Calculated properties

formula	space group	case	method	remark	result	lab value
TiNbSi4C6	Pmm2	-	r2SCAN-L	-	volume 11.4 A^3/atom	-
Au3AgZn4	R-3m	-	HSE06	-	volume 15.9 A^3/atom	-
SrMgAu2	P4/mmm	-	r2SCAN+SOC	-	density of states within about 0.2 eV of the Fermi energy 0.455 states/eV per atom	-
HfTaNi6	P-6m2	-	PBEsol	-	volume 12.1 A^3/atom	-
CaLiPb	I4/mmm	-	r²SCAN	-	lowest optical phonon frequency at Γ (imaginary shown as negative) 37.78 cm^-1	-
ordered Mg0.25Cd0.25Zn0.5	I4/mmm	-	PET-MAD-S 1.6 (machine-learned potential)	-	elastic modulus C44 10.77 GPa; Poisson's ratio νH in the Hill approximation 0.396; longitudinal sound speed in the polycrystalline material 3.543 km s⁻¹; transverse sound velocity vt of the polycrystalline aggregate 1.471 km s⁻¹; Debye temperature from elastic wave velocities 190.8 K	-
wurtzite ZnS	P63mc	+6.75% shear strain between [0001] and [11-20]	PBEsol	without LO-TO splitting	ω_max(Γ) 336 cm^-1	unstrained ZnS (F-43m): highest zone-centre phonon = 278 cm⁻¹ (at 16 K, by Raman scattering)
Li5InO4	P2/m	-	evGW0@r2SCAN	-	computed Eg (direct) 6.202 eV	-
VNbMoP3	R3	biaxial ε∥ = +0.8%, (0001) plane	SOGGA	-	density of states within about 0.2 eV of the Fermi energy 0.477 states/eV per atom; E_strain 1.324 meV/atom; ⟨σ∥⟩ (tension positive) 2.161 GPa	-
CaMg2H6	P4/mmm	-	PBEsol	-	CBM effective mass 0.48 mₑ	-
CoPdAs	F-43m	-	HSE06	-	computed electronic band gap 0.00 eV	-
ScIn2Al	P4/mmm	in the YIn2Al lattice	PBEsol	-	(ρλ)_c 12.67 10⁻¹⁶ Ω m²	-
Cs2TlCl3	Immm	biaxial ε∥ = -1.5%, (001) plane	PBEsol	-	computed Eg (direct) 3.987 eV	-
Na2TlPSe4	I-42m	at 6 GPa	HSE12s	-	computed electronic band gap 2.55 eV	-
Ca6Cu2AuBi3	Immm	-	PBEsol	-	bulk elastic modulus 44 GPa	-
Cu6MgAl	Fm-3m	-	mBEEF	-	volume 12.3 A^3/atom	-
AuAgSn	Imm2	-	HISS+SOC	-	computed electronic band gap 0.00 eV	-
CaAuAl4Ge2	R-3m	-	r²SCAN	-	a 4.188 angstrom; cell parameter along the c axis 32.04 angstrom; mass per unit volume 5.019 g/cm3; mean NN distance 2.629 angstrom	-
LiZnSbO4	I-4	-	PBEsol	-	CBM effective mass 0.39 mₑ	-
LaCuSeTe	R-3m	-	r²SCAN	-	computed electronic band gap 0.85 eV	-
Ba2Cd6BiSb	Amm2	-	HISS	-	computed electronic band gap 0.00 eV	-
Sc2TiZnN	P4/mmm	-	r2SCAN+D3(BJ)	-	density of states within about 0.4 eV of the Fermi energy 0.488 states/eV per atom	-
RbIBr2	P6_3/mmc	-	HSE06	-	computed Eg (direct) 3.106 eV	-
TaNbGe	Fmmm	-	r²SCAN	-	lowest optical phonon frequency at Γ (imaginary shown as negative) 75.67 cm^-1	-
AgAlTe2	P-4m2	-	PBEsol	-	harmonic average of the effective mass of holes over crystal directions 0.196 mₑ; VRH shear modulus G 16.33 GPa; isotropic Young's modulus in the Voigt–Reuss–Hill (VRH) scheme 44.21 GPa; elastic modulus C11 77.41 GPa; elastic modulus C12 29.47 GPa	-
TaZr2W3C3	P3m1	-	PBEsol	without LO-TO splitting	ω_max(Γ) 667 cm^-1	-
Sr3Sc2Ag2O5Se2	I4/mmm	-	PBEsol	without LO-TO splitting	ω_max(Γ) 744 cm^-1	-
Hg2SiGeSe2	Pc	-	PBEsol	doubtful: the cell and its end members may not have kept one structure	mixing energy relative to HgGeSe and HgSiSe in the Pmn21 structure -0.338 meV/atom	-
Hg2Mg3S4Se	R3m	-	r²SCAN	-	volume 24.7 A^3/atom	-
BaMg7O8	P-6m2	-	PBEsol	-	harmonic average of the effective mass of holes over crystal directions 1.297 mₑ; maximum zone-centre vibrational frequency of the computational cell 648.2 cm^-1	-
PbCdSSe	C2/m	-	r²SCAN	-	formation energy per atom -0.68 eV per atom	-
Al2O3	R3m	biaxial ε∥ = +1.5%, (0001) plane	PBEsol	without LO-TO splitting	ω_max(Γ) 787 cm^-1	unstrained Al2O3 (corundum, R-3c): highest zone-centre phonon = 751 cm⁻¹ (ceramic, Raman backscattering)